Computed values

crystal, space group, system, method, remark, result, experiment
triclinic Mo8Ta3W, P1, "neutral Ta vacancy (site 2 of 3), 24-atom cell", r2SCAN+SOC, -, DOS within ~0.4 eV of EF 0.624 states/eV per atom, -
rhombohedral Al4Co2Ir(0001), R-3m, 6.5 Å film, PBEsol+DMFT, -, long-time d-shell moment in the paramagnet (maximum over sites) 0.157 μ_B; highest instantaneous on-site magnetic moment of the d electrons 1.346 μ_B; quasiparticle mass enhancement 1.205, -
monoclinic Mg7O8Zn, Cm, "neutral Mg vacancy (site 6 of 7), 32-atom cell", PBEsol, -, calculated largest Eg near the Fermi energy 2.639 eV; calculated ε(lowest unoccupied) − ε(highest occupied) 0.041 eV, -
orthorhombic Al3NP2, Imm2, "substitutional O on the N site, 1 in 9", r2SCAN, doubtful: a label or description may not fit the structure that was computed, average of the 4 shortest interatomic distances from the doping site 2.179 Å, -
Y6GaTe5, C2/m, -, mBEEF, -, DOS within ~0.4 eV of EF 0.420 states/eV per atom, -
Ruddlesden-Popper Ba2O4Zr(100), -, 4.2 Å film, HSE06, -, conduction band minimum below the vacuum level 0.86 eV, -
BaAlBO3F2, P63/m, "neutral O vacancy, 48-atom cell", r2SCAN+rVV10, -, calculated largest Eg near the Fermi energy 4.832 eV; calculated ε(lowest unoccupied) − ε(highest occupied) 4.832 eV, undoped BaAlBO3F2 (P-62c): optical gap 7.52 eV (UV absorption edge)
trigonal FeO6RuSr(11-20), P312, 5.0 Å film, PBEsol+SOC, -, E_vac − E_VBM 5.59 eV, -
hexagonal GaO3Y, P6_3cm, -, AM05, -, calculated largest Eg near the Fermi energy 3.077 eV; calculated ε(lowest unoccupied) − ε(highest occupied) 3.077 eV, -
tetragonal MoNb8(100), I4/mmm, 9.8 Å film, r2SCAN+SOC, -, DOS within ~0.2 eV of EF 1.076 states/eV per atom, -
trigonal Ge4Ni5PdPt, P3m1, -, r2SCAN, -, unit-cell edge length a 3.924 Å; length of lattice vector c 11.17 Å, -
B1 CTa, -, "substitutional Pd on the Ta site, 1 in 16", r2SCAN, -, unit-cell edge length a 4.467 Å; average of the 6 shortest interatomic distances from the doping site 2.271 Å; relative variation of the volume per atom 0.311 %, -
Ti3GaC, C2/m, "(110) surface, 5.9 Å film", PBEsol, -, WF 3.23 eV, -
tetragonal NbP2Si2W, P4mm, -, r2SCAN, -, DOS within ~0.4 eV of EF 0.281 states/eV per atom, -
LaBiO3, P21/c, "neutral Bi vacancy, 40-atom cell", LDA, -, calculated largest Eg near the Fermi energy 1.280 eV; calculated ε(lowest unoccupied) − ε(highest occupied) 0.270 eV, -
PuOCl, P4/nmm, "(100) surface, 5.9 Å film", r2SCAN, -, E_vac − E_VBM 2.99 eV, -
tetragonal InO, I4/mmm, "substitutional Pb on the In site, 10% Pb", r2SCAN, "doubtful: the moment doesn't fit the electron count, so bands are partly filled on this k-mesh", net spin magnetization integrated over the cell 0.704 μ_B; highest spin moment of any atom 0.088 μ_B, -
InMgZn, -, "(11-20)-oriented slab, about 9 Å thick, with Tl for the outermost In", WC, -, calculated E_gap 0.00 eV, -
tetragonal FeRhSe2, P-4m2, -, rVV10, -, formation energy from the elements -0.18 eV/atom, -
hexagonal CrSi2, -, "substitutional Br on the Si site, 1 in 18", r2SCAN, doubtful, substitution energy E_sub 5.94 eV, -
Ga3AlAs3Sb, R3m, "(11-20) surface, 10.2 Å film", HSE06, -, calculated minimum direct band gap 1.489 eV, -
orthorhombic CaFHO(100), Pmn2_1, 5.3 Å film, HSE06, -, distance between the top and bottom atomic planes of the slab 3.677 Å; shortest interatomic distance 0.966 Å, -
monoclinic Ag2CO3, P2_1/m, "substitutional Sb on the Ag site, 1 in 12", DD-RSH-CAM, -, calculated largest Eg near the Fermi energy 2.393 eV; calculated ε(lowest unoccupied) − ε(highest occupied) 2.393 eV, "undoped Ag2CO3 (monoclinic, P21/m): band gap 2.5 eV"
triclinic AgO6V2(100), P-1, 13.8 Å film, PBEsol, -, highest spin moment of any atom 0.403 μ_B, -